Ca2CrN3 (P-1): calculated and measured properties

Volume: experiment: 13.78 Å³/atom (173 K, diffraction) | calculated: HSE06 13.53 Å³/atom; PET-OMat-S (machine-learned potential) 13.79 Å³/atom; PBE 13.83 Å³/atom; GAM 14.14 Å³/atom; HISS 13.42 Å³/atom; r2SCAN 13.57 Å³/atom; MACE-MPA-0 (machine-learned potential) 13.83 Å³/atom; r2SCAN+rVV10 13.42 Å³/atom; PBEsol 13.3 Å³/atom; LDA 12.99 Å³/atom